First-principles data

Sc5C3N in P63mc (shear strain of +3% between the [0001] and [1-100] directions) was studied in DFT (r2SCAN), where its strain energy equals 2.009 meV atom⁻¹ and its τ equals 1.412 GPa.

IrPtGe4 in P4/mmm was studied in MACE-MPA-0 (machine-learned potential), where its incompressibility equals 133 GPa.

Within DFT (r2SCAN), ferroelectric orthorhombic HfO2 (under 5 GPa) is found to have a computed direct gap E_g,dir of 5.204 eV. In the lab, HfO2 (monoclinic, P21/c) at ambient pressure shows a smallest direct gap of 5.61 eV (powder, 300 K, diffuse reflectance).

Within HSE06+BSE, AgBO2 in C2/c is found to have a refractive index at 589 nm including excitonic effects of 1.988.

Within PET-MAD-S 1.6+D3(BJ) (machine-learned potential), Be4Te3Se in Amm2 (+2% equibiaxial strain in (010)) is found to have a lowest zone-center optical phonon frequency (negative if imaginary) of 23.90 cm⁻¹.

Pd2AgZn in Fm-3m (at 4 GPa) was studied in PET-OMAD-S (machine-learned potential), where its lowest zone-center optical phonon frequency (negative if imaginary) equals 154.6 cm⁻¹.

SnGe in P-6m2 (-3% strain along the [0001] axis, no transverse cell relaxation) was studied in DFT-PBEsol, where its computed bandgap equals 0.0 eV.

Mg4Pd2GaAl in P-6m2 was studied in optB86b-vdW, where its DOS near E_F (about ±0.2 eV) equals 0.320 states/eV per atom.